Simulation summary

hybrid DFT (HSE06) run on Zn2Hg2SeTe3 (space group P3m1), -2.4% biaxial strain in the (10-10) plane, other dimensions held finished: calculated minimum direct band gap = 0.412 eV, E_strained − E_unstrained = 12.85 meV atom⁻¹, average in-plane stress (tensile positive) = -2.910 GPa
HISS run on Cs3H2F (space group Fmmm) finished: calculated band-gap energy = 4.00 eV
DFT (r2SCAN) run on AgGaTe2 (space group R3m) finished: softest optical mode frequency at q = 0 (negative if unstable) = 30.70 cm⁻¹
MACE-MPA-0 (machine-learned potential) run on CsHgBiBr3Cl3 (space group P1) (remark: without LO-TO splitting) finished: top zone-centre optical mode = 234 cm⁻¹
DFT (r2SCAN) run on Sc3As2 (space group R-3m) finished: softest optical mode frequency at q = 0 (negative if unstable) = -43.63 cm⁻¹
DFT (LDA) run on Mg6NiPtPd4 (space group I4/mmm) finished: calculated band-gap energy = 0.00 eV
SCAN run on Al4B2N4AsP (space group Cm) finished: orientationally averaged effective hole mass (harmonic average) = 0.413 m_0
DFT-PBEsol run on 2H-BaNiO3 (space group P63/mmc), +1.5% biaxial strain in the (10-10) plane (remark: without LO-TO splitting) finished: top zone-centre optical mode = 626 cm⁻¹
DFT (LDA) run on FeCo2Ga (space group Fm-3m), +1.5% uniaxial strain along [111] finished: magnetic moment = 1.24 μ_B/atom; vs measured: unstrained FeCo2Ga (Fm-3m): net moment 1.26 μB/atom
DFT (LDA) run on ordered Ta0.5Nb0.5As (space group Imm2) finished: softest optical mode frequency at q = 0 (negative if unstable) = 136.3 cm⁻¹
PET-OMat-S+D3(BJ) (machine-learned potential) run on ordered In0.75Al0.25P0.75Sb0.25 (space group Pmm2) finished: cell volume per atom = 26.3 Å³ per atom
hybrid DFT (HSE06) run on V4NbC4 (space group I4/m) (remark: without LO-TO splitting) finished: top zone-centre optical mode = 733 cm⁻¹
mBEEF run on ScCd2BiO6 (space group R3) finished: electron effective mass = 0.30 m_0
SevenNet-0 (machine-learned potential) run on SrCu3Ag2 (space group P6/mmm) (remark: without LO-TO splitting) finished: top zone-centre optical mode = 207 cm⁻¹
GW (G0W0 from r2SCAN) run on ordered Ti0.5Zr0.5O2 (space group Pmc21) finished: calculated band-gap energy = 4.90 eV; vs measured: Ti0.5Zr0.5O2 (alloy, Pbcn): band gap 3.65 eV (diffuse reflectance at room temperature)
HSE06+D3 run on ordered LuScS2Br0.5Cl1.5 (space group Fmm2) finished: calculated band-gap energy = 3.31 eV
DFT-PBEsol run on ordered Ga0.5Al0.5P0.25As0.75 (space group Fmm2), +0.75% (001) biaxial strain (remark: doubtful) finished: mean electronic dielectric constant ε∞ = 11.00, zero-frequency electronic refractive index (directional average) = 3.317
DFT (LDA) run on Ca3BSbO3 (space group P63/mmc) finished: ΔHf = -2.58 eV per atom
WC run on Ti6HfAl (space group P-6m2) finished: D(E) averaged from about 0.2 eV below to about 0.2 eV above EF = 0.904 states/eV per atom
TM run on MgBeSn2As4 (space group I-4) (remark: doubtful: it includes the strain energy of another functional's geometry) finished: ΔHf = -0.21 eV per atom
PET-OMat-S (machine-learned potential) run on Na2LiInI4 (space group I4/mmm) finished: ΔHf = -1.14 eV per atom
PET-OMat-S (machine-learned potential) run on Y3Cu (space group P4/mmm) finished: cell volume per atom = 26.8 Å³ per atom
DFT (LDA) run on C54 RuAl2, +0.5% (100) biaxial strain finished: cell volume per atom = 13.5 Å³ per atom
DFT-PBEsol run on Ba3HfZrTiO9 (space group P3m1) finished: incompressibility = 170 GPa